Simulation summary

formula  space group  functional  result  experiment
NiPdGe$_2$  #26  DFT-r2SCAN  mean imaginary dielectric constant ε₂ due to interband transitions at wavelengths of 800 to 2500 nm 30  -
K$_5$SiO$_4$(OH)  #12  r²SCAN with spin–orbit coupling  spin splitting ΔE$_{VB}$ 0.00 meV; coefficient α of the SOC-induced valence-band spin splitting 0.00 eV Å; conduction-band spin splitting 0.00 meV; conduction band spin splitting parameter α$_c$ 0.00 eV Å  -
Ta3VRu4  Pmmm  DFT-r2SCAN  shortest Ta–Ru distance 2.62 angstrom; shortest V–Ru distance 2.71 angstrom  -
ZnAl$_2$Se$_2$S$_2$  #5  DFT-r2SCAN  CBM effective mass 0.31 m_e  -
YRh$_2$Ir$_3$  #191  DFT-r2SCAN  imaginary part of the interband dielectric function at 3 eV 15; imaginary part of the interband dielectric function at 5 eV 7.5  -
SrLaAg4  Immm  DFT-r2SCAN  Sr 4d projected DOS at the Fermi level (states/eV per Sr atom) 0.74; La 5d projected DOS at the Fermi level (states/eV per La atom) 1.86; La 4f projected DOS at the Fermi level (states/eV per La atom) 0.18; Ag 4d projected DOS at the Fermi level (states/eV per Ag atom) 0.039  -
C6H13N3O9S2  P-1  r²SCAN+rVV10  heat of formation -0.72 eV per atom  -
Rb2SnCl6  Fm-3m  r²SCAN+rVV10 shifted to the HSE06 gap  direct-transition absorption onset at α = 10 × 10⁴ cm⁻¹ 5.04 eV; absorption coefficient at 589 nm from direct transitions 0.00 per μm; ideal solar cell efficiency η (thickness L = 0.5 μm, direct absorption) 0.0 %  -
Cs$_2$PuBr$_4$Cl$_2$  #12  r²SCAN+rVV10  electron mass parallel to the a-axis 18 m_e  -
K2LiAgF6  Fm-3m  DFT-r2SCAN  maximum spin moment within an atomic sphere 0.95 Bohr magnetons  -
CoPd$_5$Cu$_2$  #139  DFT-r2SCAN  principal component of the electric field gradient at the cobalt site -3.38 ×10²¹ V/m²; cobalt electric field gradient (EFG) asymmetry parameter 0.00; unsigned quadrupole coupling constant (QCC) of Co 34.3 MHz; max. NQR freq. (Co) 7.36 MHz; principal component of the electric field gradient at the copper site 1.47 ×10²¹ V/m²; copper electric field gradient (EFG) asymmetry parameter 0.46  -
CaAg$_2$Zn$_9$  #166  DFT-r2SCAN  dip position in the reflection spectrum 530 nm; reflectance at the dip 63 %  -
η-UO$_3$  -  DFT-r2SCAN  calculated bandgap 2.29 eV  UO3 (Pm-3m): band gap 2.17 eV (experimental value quoted from Idriss)
Li$_2$BaS$_2$  #139  DFT-r2SCAN  shortest Li–S distance 2.44 angstrom; shortest Ba–S distance 3.34 angstrom  -
YPdCu  #12  DFT-r2SCAN  worst-axis ρ$_{0λ}$ 17.8 ×10⁻¹⁶ Ω m²  -
CrFeCoSi  F-43m  DFT-r2SCAN  plasma frequency 2.34 eV; r.m.s. Fermi speed 2.18 ×10⁵ m/s; resistivity–mean free path product (ρλ) 21.7 ×10⁻¹⁶ Ω m²; charge-current spin polarization P$_j$ 100 %  -
RhGeO$_4$  #109  DFT-r2SCAN  relative change in magnetic moment per unit volumetric strain, (dM/M)/(dV/V) 0.09; incompressibility K 256 GPa  -
MgMnTi(PO$_4$)$_3$  #9  r²SCAN+U shifted to the HSE06 gap  n(0) 1.79; optical dielectric constant 3.19; refractive index n (λ = 589 nm) 1.84; birefringence in the long-wavelength limit 0.036; optical birefringence at 589 nm 0.043; Abbe's number 15  -
Lu(ClO$_4$)$_3$·3H$_2$O  #2  r²SCAN+rVV10  V/N 11.0 Å³/atom  -
Cr$_4$Ni  #69  DFT-r2SCAN  average net Bader charge per Cr atom 0.13 e; average net Bader charge per Ni atom -0.53 e  -
Tl$_2$SrTa$_2$O$_7$  #139  DFT-r2SCAN  V/N 15.2 Å³/atom  -
CsRbAl$_2$F$_8$  #148  DFT-r2SCAN  mean Cs Bader volume 37.0 Å^3; mean Rb Bader volume 27.1 Å^3; mean Al Bader volume 3.5 Å^3; mean F Bader volume 19.1 Å^3  -
Bi$_3$InSe$_6$  #36  r²SCAN shifted to the HSE06 gap with spin–orbit coupling  n$_a$(589 nm) 4.32; RI at 589 nm (along b) 4.19; index of refraction along c at a wavelength of 589 nm 4.38  -
C$_3$H$_{11}$MnNO$_8$P$_2$  #2  r²SCAN+U+rVV10  hole effective mass along the b axis 24 m_e  -